When trigonal B1 In1 N2 (P3m1, trigonal) is calculated with MACE-MPA-0 (machine-learned potential) (remark: without LO-TO splitting), the highest-frequency Γ mode without LO–TO splitting is 1148 1/cm. When CdZnO2 (P-4m2) is calculated with PBEsol (remark: without LO-TO splitting), the highest-frequency Γ mode without LO–TO splitting is 495 1/cm. We ran PBEsol on tetragonal Hg2 Se1 Te1 (P-4m2, tetragonal) (remark: without LO-TO splitting) and found that its highest-frequency Γ mode without LO–TO splitting is 151 1/cm. When trigonal Cd1 Hg1 Te3 Zn1 (P3m1, trigonal) is calculated with PBE (remark: without LO-TO splitting), the highest-frequency Γ mode without LO–TO splitting is 169 1/cm. When trigonal C1 O8 Si1 Sn2 (P3m1, trigonal) is calculated with SevenNet-0 (machine-learned potential) (remark: without LO-TO splitting), the highest-frequency Γ mode without LO–TO splitting is 1171 1/cm. When tetragonal Ge1 O6 Sr1 Ti2 (P4mm, tetragonal) is calculated with PBEsol (remark: without LO-TO splitting), the highest-frequency Γ mode without LO–TO splitting is 791 1/cm. We ran SevenNet-0 (machine-learned potential) on Nb3TaCo12 (R-3m) (remark: without LO-TO splitting) and found that its highest-frequency Γ mode without LO–TO splitting is 245 1/cm. When cubic Ag1 Al1 (Pm-3m, cubic) is calculated with PBEsol (remark: without LO-TO splitting), the highest-frequency Γ mode without LO–TO splitting is 188 1/cm. We ran PBEsol on orthorhombic Al1 Bi1 Ga1 P1 (Pmm2, orthorhombic) (remark: without LO-TO splitting) and found that its highest-frequency Γ mode without LO–TO splitting is 381 1/cm. When orthorhombic calcium orthostannate (Ca2SnO4) (Pbam, orthorhombic) (-1% [001] uniaxial strain) is calculated with PBE (remark: without LO-TO splitting), the highest-frequency Γ mode without LO–TO splitting is 583 1/cm. We ran LDA on rhombohedral Ge1 Si3 (R3m, rhombohedral) (under biaxial strain of +1.5% in the (0001) plane) (remark: without LO-TO splitting) and found that its highest-frequency Γ mode without LO–TO splitting is 486 1/cm. As measured, Si0.75Ge0.25 (diamond-type random alloy, Fd-3m) has a highest zone-centre phonon of 502 cm⁻¹ (film, 300 K, Raman scattering). When 4H-silicon carbide (P63mc, hexagonal) (under biaxial strain of +1% in the (11-20) plane) is calculated with PBEsol (remark: without LO-TO splitting), the highest-frequency Γ mode without LO–TO splitting is 885 1/cm. Measurements on unstrained SiC (3-layer polytype, F-43m) find a highest zone-centre phonon of 795 cm⁻¹ (Raman).